First-principles data

DFT (PBEsol) predicts that B4Al2PSb5 (P3m1) has an elastic stiffness constant C<sub>33</sub> of 204.9 GPa, an elastic stiffness constant C<sub>44</sub> of 41.04 GPa, a ν (Hill average) of 0.257, a hardness (Vickers, empirical estimate) of 7.609 GPa, a longitudinal acoustic velocity (polycrystalline average) of 5.473 km s⁻¹ and an aggregate shear-wave velocity V<sub>S</sub> of 3.132 km s⁻¹.

HISS predicts that Sn<sub>3</sub>TeSe<sub>8</sub> (R-3m, no. 166) (+0.75% [11-20]/[0001] shear strain) has a theoretical E<sub>gap</sub> of 0.4 eV.

r2SCAN meta-GGA gives Li6YLuAs4 (C2/m) (+3% biaxial strain in the (100) plane) (remark: without LO-TO splitting) a highest phonon wavenumber at q = 0 (without LO–TO splitting) of 433 cm-1.

PET-OMat-S (machine-learned potential) predicts that InFeB2O6 (R-3) (remark: not the ground state) has a softest optical mode frequency at q = 0 (negative if unstable) of 170.5 cm-1.

MACE-MPA-0 (machine-learned potential) predicts that Pt2Cu3 (R-3m) has a volume per atom of 14 A^3/atom.

r2SCAN meta-GGA gives PbAg<sub>2</sub>SrS<sub>4</sub> (I-42m, no. 121) (remark: without LO-TO splitting) a highest phonon wavenumber at q = 0 (without LO–TO splitting) of 302 cm-1.

r2SCAN meta-GGA gives LiAcPH (P4/nmm) a volume per atom of 19 A^3/atom.

MACE-MPA-0 (machine-learned potential) predicts that ZrCaO<sub>3</sub> (R-3c, no. 167) has a softest optical mode frequency at q = 0 (negative if unstable) of -133.4 cm-1.

DSH predicts that AlKTe<sub>2</sub> (C2, no. 5) has a theoretical minimum direct energy gap of 3.929 eV.

Measurements on AlRbO2 (Fd-3m) find a volume of 15.47 Å³/atom (diffraction). r2SCAN+D3(BJ) predicts that AlRbO<sub>2</sub> (I-42d, no. 122) has a volume per atom of 15 A^3/atom.

HSE06 hybrid DFT gives GaMg<sub>3</sub>CaSr (R3m, no. 160) a volume per atom of 28 A^3/atom.

DFT (PBEsol) predicts that ordered ScAl<sub>0.25</sub>Ga<sub>0.75</sub> (Cm, no. 8) (at p = 20 GPa) has a softest optical mode frequency at q = 0 (negative if unstable) of -44.74 cm-1.

DFT (PBEsol) predicts that TaBaO<sub>3</sub> (Pm-3m, no. 221) has an electron-phonon resistivity at 300 K of 9 μΩ-cm.

DFT-LDA predicts that ordered Cu<sub>3</sub>In<sub>0.5</sub>Ga<sub>0.5</sub> (P-6m2, no. 187) has a N(E) within ~0.2 eV of E<sub>F</sub> of 0.312 states/eV per atom.

SevenNet-l3i5 (machine-learned potential) predicts that SnIrF6 (R-3) has a shear modulus (VRH average) of 8.59 GPa, a Hill Young's modulus E<sub>H</sub> of 21.16 GPa, an elastic stiffness constant C<sub>11</sub> of 20.97 GPa, an elastic stiffness constant C<sub>12</sub> of 1.56 GPa, an elastic stiffness constant C<sub>13</sub> of 14.55 GPa and an elastic stiffness constant C<sub>33</sub> of 37.37 GPa.

HSE06+D3(BJ) gives Sn<sub>3</sub>SSe<sub>3</sub>Te<sub>2</sub> (P3m1, no. 156) (same cell size and shape as Zr<sub>3</sub>SSe<sub>3</sub>Te<sub>2</sub>) a theoretical E<sub>gap</sub> of 0.0 eV.